1. ZnMn4S8 in R-3m, rhombohedral: r²SCAN magnetisation 0.21 T, spin polarisation at Fermi level 31 %
2. Ni3Ti3Te2O16 in Cm: r2SCAN+U magnetisation 0.17 T
3. Heusler Co2NbGa: r²SCAN magnetisation 0.45 T, spin polarisation at Fermi level 100 % [lab value: saturation moment per atom = 0.4525 μB (5 K, SQUID magnetometry)]
4. Ba2C in P4/mmm: r²SCAN magnetisation 0.044 T, spin polarisation at Fermi level -15 %
5. YMgCo2Ni2 in Imm2, orthorhombic: r²SCAN magnetisation 0.46 T, spin polarisation at Fermi level -14 %
6. PuTiO3Cl in C2/m, monoclinic: r²SCAN magnetisation 0.61 T
7. Ce3NCl3 in P21/m: r²SCAN magnetisation 0.24 T, spin polarisation at Fermi level 88 %
8. Am2O2At in C2/m, monoclinic: r²SCAN magnetisation 1.30 T, spin polarisation at Fermi level 100 %
9. KCuVBr5 in C2/c, monoclinic: r2SCAN+U+rVV10 magnetisation 0.11 T
10. Ba10CuZn4W5O30 in P-1, triclinic: r2SCAN+U magnetisation 0.017 T
11. Cr2CoIr in P4/mmm, tetragonal: r²SCAN magnetisation 0.24 T, spin polarisation at Fermi level -29 %
12. Y3Sc3NiTe2 in P-62m, hexagonal: r²SCAN magnetisation 0.066 T, spin polarisation at Fermi level -13 %
13. Ca6Bi2PS in P21/c, monoclinic: r2SCAN+rVV10 magnetisation 0.038 T, spin polarisation at Fermi level 94 %
14. MgCrV3S8 in R3m: r²SCAN magnetisation 0.34 T, spin polarisation at Fermi level 100 %
15. ScMg5 in P4/mmm: r²SCAN magnetisation 0.062 T, spin polarisation at Fermi level 11 %
16. Rh2CoGa in P4/mmm, tetragonal: r²SCAN magnetisation 0.69 T, spin polarisation at Fermi level -74 %